Computed values

formula	symmetry	system	theory	remark	result	experiment
VTiNbO6	Cm	+3% biaxial strain in the (001) plane	DFT-PBE	-	largest spin moment on one atom 1.676 μB; energy relative to the unstrained cell 18.05 meV/atom; mean in-plane stress, positive in tension 8.386 GPa	-
magnesium iodide (MgI2)	-	freestanding sheet	r2SCAN+rVV10	-	ionization energy 6.7 eV	-
Ba2TiNbO6	P4/mmm	at 5 GPa	AM05	-	density of states within about 0.2 eV of the Fermi level 0.190 states/eV per atom	-
intermetallic MnFeCo4Ni2	P3m1, trigonal	-	DFT-PBEsol	-	lattice constant a 2.453 Å; lattice constant c 15.95 Å; density 9.267 g/cm³; mean distance to the nearest neighbour 2.419 Å; shortest distance from Mn to its first shell of neighbours 2.371 Å; longest distance from Mn to its first shell of neighbours 2.453 Å	-
In5PAs2Sb2	R3m, rhombohedral	-	DFT (r2SCAN)	-	energy of formation -0.3 eV/atom	-
rubidium nickel lead fluoride (RbNiPbF7)	Cmcm, orthorhombic	-	DFT (r2SCAN)	-	net moment 0.0 μB/atom	-
Ge2Al2Te5	P-3m1, trigonal	-	DFT (LDA)	-	volume 26 Å³/atom	-
intermetallic CaPtCdSn	Amm2, orthorhombic	-1.5% biaxial strain in the (010) plane	DFT-PBEsol	-	energy relative to the unstrained cell 4.137 meV/atom; mean in-plane stress, positive in tension -1.944 GPa	-
lead bismuth tantalum sulfide (Pb2BiTaS6)	C2/m, monoclinic	-	LAK	-	calculated smallest direct gap 1.118 eV	-
tungsten molybdenum sulfide (WMoS4)	P-6m2, hexagonal	+1.2% uniaxial strain along [0001]	PBE+D3(BJ)	-	energy relative to the unstrained cell 0.345 meV/atom; uniaxial stress, positive in tension 0.707 GPa	-
intermetallic Tl3Mg	P63/mmc, hexagonal	-	DFT (LDA)	-	density 10.50 g/cm³; mean distance to the nearest neighbour 3.265 Å; lattice constant a 6.603 Å; lattice constant c 5.339 Å; mean distance from the Mg site to its 12 nearest neighbours 3.285 Å	-
SiGe	P1, triclinic	-	Tersoff (force field)	-	lowest optical phonon at the zone centre (negative if imaginary) 86.57 cm⁻¹	-
CoFe	Pm-3m	at 6 GPa	DFT-PBE	-	net moment 2.2 μB/atom	CoFe (CsCl type (B2), Pm-3m) at ambient pressure: saturation moment per atom = 2.35 μB (atomically ordered)
CdHgSSe	R3m, rhombohedral	-	PW91	-	energy of formation -0.5 eV/atom	-
barium titanium hafnium oxide (BaTi2HfO6)	R32, rhombohedral	at 9 GPa	DFT-PBE	-	net moment 0.1 μB/atom	-
lanthanum yttrium oxide (LaYO3)	P3m1, trigonal	-	GW (G0W0@PBE)	-	calculated smallest direct gap 6.110 eV	-
matlockite (PbFCl)	-	-	SevenNet-l3i5 (machine-learned potential)	-	energy of formation -1.8 eV/atom	formation enthalpy = -534.7 kJ/mol (298 K)
tungsten molybdenum selenide (WMoSe4)	P-6m2, hexagonal	+2% biaxial strain in the (0001) plane	r2SCAN+D3(BJ)	-	strain normal to the (0001) plane -0.872 %	-
cubic CaTiO3	-	+2% biaxial strain in the (001) plane, other dimensions held	DFT (r2SCAN)	-	calculated band gap 2.2 eV	unstrained CaTiO3 (Pnma): band gap = 3.5 eV (approximate value)
Ga3PAs2	Cc, monoclinic	+1.5% biaxial strain in the (010) plane	DFT (r2SCAN)	-	longest distance from P to its first shell of neighbours 2.407 Å; strain normal to the (010) plane -0.709 %	-
Mo2CB	R-3m, rhombohedral	-	SevenNet-l3i5 (machine-learned potential)	doubtful: it relaxed to a cell whose proportions differ from the given one's by over 8%	volume 11 Å³/atom	-
SnO2	Fd-3m	at 1.5 GPa	rigid-ion Morse (force field)	-	volume 28 Å³/atom	SnO2 (P42/mnm) at ambient pressure: volume = 11.91 Å³/atom (diffraction)
tungsten molybdenum oxide (W3MoO12)	Pmmm, orthorhombic	-	DFT-PBE	doubtful	hole mass (harmonic mean over directions) 1.917 m_e	-
cubic perovskite LaCoO3	-	at 6 GPa	DFT-PBEsol	-	volume 10 Å³/atom	LaCoO3 (Pm-3m) at ambient pressure: volume = 11.15 Å³/atom (diffraction)